Computed values

Calculations on the (100) surface plane of ZnCd2SSe2 [I-4m2] (6.3 Å thick layer) with r2SCAN+D3(BJ) yield a valence band maximum below the vacuum level of 5.83 eV.
With PBE, we obtain for the (010) surface plane of ZnMg3O4 [C2/m] (4.5 Å thick layer) a valence band maximum below the vacuum level of 4.28 eV.
Calculations on a sheet of B6C3Se2S with PBE0@PBE (remark: doubtful) yield a valence band maximum below the vacuum level of 5.35 eV.
With PBE, we obtain for a sheet of CrSnTe3 a valence band maximum below the vacuum level of 4.91 eV.
Calculations on the (11-20) surface plane of ZnCdSe2 [P3m1] (4.2 Å thick layer) with PBE yield a valence band maximum below the vacuum level of 5.98 eV.
With r2SCAN+rVV10, we obtain for a sheet of Sn2GeSe6 [C2/m] (2 layers) a valence band maximum below the vacuum level of 6.09 eV.
Calculations on a sheet of Sb2SeTe2 [R3m] (2-layer stack) with HSE06@PBE (remark: doubtful) yield a valence band maximum below the vacuum level of 5.33 eV.
With PBE, we obtain for the (001) surface of karrooite (MgTi2O5) [Cmcm] (5.1 Å film) a valence band maximum below the vacuum level of 6.03 eV.
With PBEsol, we obtain for the (100) surface plane of β-gallium oxide (6.0 Å thick layer) a valence band maximum below the vacuum level of 7.10 eV.
Calculations on the (110) surface plane of 3C-gallium phosphide (15.6 Å thick layer) with PBE yield a valence band maximum below the vacuum level of 5.30 eV. As measured, it has an ionisation energy of 5.95 eV ((110) face).
With PBE+D3(BJ), we obtain for the (11-20) surface plane of In5P3Sb2 [R3m] (6.5 Å thick layer) a valence band maximum below the vacuum level of 4.95 eV.
With PBE0@PBE, we obtain for a (110) film of AlAs (about 14 Å thick) a valence band maximum below the vacuum level of 6.11 eV.
Calculations on the (11-20) surface plane of VAlC2 [R3m] (9.8 Å thick layer) with PBEsol yield a valence band maximum below the vacuum level of 4.62 eV.
With HSE06@PBE, we obtain for the (110) surface plane of chalcopyrite silver aluminum selenide [I-42d] (8.4 Å thick layer) a valence band maximum below the vacuum level of 6.47 eV.
With PBE, we obtain for the (010) surface plane of Al2GaAsSb2 [Imm2] (6.4 Å thick layer) a valence band maximum below the vacuum level of 4.95 eV.
With r2SCAN+D3(BJ)-ATM, we obtain for a sheet of 2H-gallium(II) sulfide (1 monolayer) a valence band maximum below the vacuum level of 6.47 eV. In the lab, GaS (P63/mmc) shows an ionisation energy of 6.5 eV (ultraviolet photoemission in ultrahigh vacuum).
With PBE, we obtain for the (11-20) surface plane of ZnK4P2 [R-3m] (8.4 Å thick layer) a valence band maximum below the vacuum level of 2.15 eV.
With r2SCAN+D3(BJ), we obtain for a sheet of BiSbSeTe2 (remark: doubtful) a valence band maximum below the vacuum level of 5.47 eV.
Calculations on the (11-20) surface of CuPt-ordered In2AsSb [R3m] (6.7 Å film) with WC yield a valence band maximum below the vacuum level of 4.68 eV.
With rev-vdW-DF2, we obtain for a sheet of 3R-molybdenum ditelluride [R3m] (3-layer stack) (remark: doubtful) a valence band maximum below the vacuum level of 4.91 eV. In experiments on MoTe2 (P63/mmc), the ionisation energy is 4.9 eV ((0001) face, photoemission).
Calculations on a sheet of bismuth telluride (Bi2Te3) [R-3m] (3-layer stack) with LDA yield a valence band maximum below the vacuum level of 5.19 eV. In the lab, Bi2Te3 (R-3m) shows an ionisation energy of 5.3 eV (photoemission threshold).
With PBEsol, we obtain for the (100) surface of α-CdSO4 [Pmn21] (9.9 Å film) a valence band maximum below the vacuum level of 7.46 eV.
With r2SCAN+rVV10, we obtain for a sheet of Bi3SbTe6 [Pm] (2-layer stack) (remark: doubtful) a valence band maximum below the vacuum level of 5.06 eV.
With SCAN, we obtain for the (0001) surface plane of beta-silicon nitride (7.3 Å thick layer) a valence band maximum below the vacuum level of 6.04 eV.